Simulation summary

SnGe2Se2Te in P3m1, no. 156; r²SCAN (remark: doubtful: it includes the strain energy of another functional's geometry); E_form -0.2 eV/atom
CaCr2PAs in I4mm, no. 107; TPSS (remark: doubtful: it includes the strain energy of another functional's geometry); E_form -0.5 eV/atom
Sr2TiSnO6 in P4/mmm; PBEsol; E_form -2.8 eV/atom
PbZnTe2 in P3m1, no. 156; PBE+D3; E_form -0.3 eV/atom
SnGeHfSiO8 in Imm2, no. 44; r²SCAN; E_form -2.5 eV/atom
Co3PtPdNi in Pmm2, no. 25; PBE; E_form 0.0 eV/atom
In2AlN2Sb in P3m1, no. 156; PBEsol; E_form -0.3 eV/atom
Ru3Co in Pmm2; PET-OMat-S (machine-learned potential); E_form 0.1 eV/atom
B5P3As2 in R3m; PET-OMAD-S (machine-learned potential); E_form -0.3 eV/atom
InNaO in P4/mmm, no. 123; LDA (remark: doubtful: it includes the strain energy of another functional's geometry); E_form -1.1 eV/atom
In3GaTe4 in I422, no. 97; PET-OMAD-S (machine-learned potential); E_form -0.2 eV/atom
Cs2CuGaCl6 in Fm-3m, no. 225; PBE; E_form -1.4 eV/atom
bismuth antimonide in R3m, no. 160; PBEsol; E_form 0.0 eV/atom
Tl2Ga2Se3Te in P3m1, no. 156; PBEsol+D3(BJ) (remark: doubtful: it includes the strain energy of another functional's geometry); E_form -0.2 eV/atom
GaAlNAs in R3m; PET-OMAD-S (machine-learned potential); E_form -0.3 eV/atom
klockmannite CuSe in P63/mmc; LDA (remark: doubtful: it includes the strain energy of another functional's geometry); E_form -0.1 eV/atom [lab value: formation enthalpy -39.6 kJ/mol (at 298 K, by calorimetry)]
Sc2GeSiO7 in Cm, no. 8; LDA (remark: doubtful: it includes the strain energy of another functional's geometry); E_form -3.2 eV/atom
SnSSe in P-3m1, no. 164; PBE+D3(BJ); E_form -0.2 eV/atom
C15 Mg2La in Fd-3m, no. 227; PBEsol; E_form -0.1 eV/atom
Al6PAs5 in Cm, no. 8; PBEsol; E_form -0.5 eV/atom
Sc2Ge2Te5 in P-3m1, no. 164; LDA (remark: doubtful: it includes the strain energy of another functional's geometry); E_form -0.7 eV/atom
TiTaVSi6 in P2; optB86b-vdW (remark: doubtful: it includes the strain energy of another functional's geometry); E_form -0.5 eV/atom
La3AlB in Pm-3m, no. 221; PBE; E_form 0.0 eV/atom
CaSrTi2O6 in Amm2, no. 38; PBEsol; E_form -3.2 eV/atom